rVV10 run on CI2Se4 (Pna2_1) (remark: doubtful: it relaxed to a cell whose proportions differ from the given one's by over 8%) finished: harmonic average of the effective mass of holes over crystal directions = 1.858 m_0
rev-vdW-DF2 run on C2F6O (P2_1/m) finished: mean O-site bond distance (CN = 4) = 1.818 Å
HSE06 run on Pb4SSe2Te (Imma), Imma order with 46% unlike pairs finished: density ρ = 7.931 g/cm3, average nearest-neighbor distance = 3.075 Å, lattice parameter a = 8.787 Å, b-axis length = 8.789 Å, unit cell dimension c = 12.43 Å
EAM (force field) run on Fe2Ni7 (P-62m) finished: volume = 11 Å³/atom
mTASK run on CsZnP (P-6m2) (remark: doubtful) finished: harmonic average of the effective mass of holes over crystal directions = 0.260 m_0
MACE-MPA-0 (machine-learned potential) run on Rh6FeCuGa8 (I4/mmm) (remark: without LO-TO splitting) finished: highest-frequency Γ mode without LO–TO splitting = 219 cm-1
LDA run on WCo5PtAl (Amm2) (remark: doubtful: it includes the strain energy of another functional's geometry) finished: E_form = -0.2 eV atom⁻¹
LAK run on AuCu2Al3 (P4/mmm) finished: DOS near EF (about ±0.2 eV) = 0.218 states/eV per atom
MACE-MPA-0 (machine-learned potential) run on CoPt5 (C2/m), at 16 GPa finished: G_VRH = 100.0 GPa, aggregate Young's modulus Y (VRH) = 272.6 GPa, polycrystalline Poisson's ratio ν (Hill average) = 0.362, polycrystalline longitudinal sound velocity = 4.805 km s⁻¹, isotropic aggregate VS = 2.231 km s⁻¹, Debye temperature ΘD from the average sound velocity = 308.6 K
r2SCAN run on Y5Mo2O12 (C2/m), +1.5% uniaxial strain along [100] finished: lattice parameter a = 12.45 Å, b-axis length = 5.697 Å, unit cell dimension c = 7.491 Å, density ρ = 5.458 g/cm3, average nearest-neighbor distance = 2.111 Å, shortest Mo nearest-neighbour distance = 1.925 Å; vs observed: Y5Mo2O12 (C2/m): a = 12.238, b = 5.718, c = 7.484 Å (single crystal, single-crystal X-ray diffraction, on the paper's own axes)
LDA run on MnOBr (Pmmn) finished: DOS near EF (about ±0.2 eV) = 0.393 states/eV per atom, spin polarization around the Fermi energy = 81.02 %, max. atomic spin moment ms = 3.619 Bohr magnetons
r2SCAN run on PuNi3-type YNi3 finished: volume = 14 Å³/atom; vs observed: volume 14.57 Å³/atom (diffraction)
PBEsol run on V5Ru4Co (P4/mmm), -0.75% biaxial strain in the (001) plane finished: volume = 13 Å³/atom
LAK run on RhCo6Pd (P-6m2) finished: DOS near EF (about ±0.2 eV) = 0.724 states/eV per atom, spin polarization around the Fermi energy = -64.63 %, max. atomic spin moment ms = 2.027 Bohr magnetons
MACE-MPA-0 (machine-learned potential) run on MoCo4Pt (F-43m) finished: E_form = 0.0 eV atom⁻¹
SCAN run on tetragonal TlS (I4/mcm) finished: calculated direct gap Eg,dir = 1.242 eV; vs observed: TlS (α-NaFeO2 type, R-3m): optical gap 1.0 eV (normal conditions, approximate, optical absorption)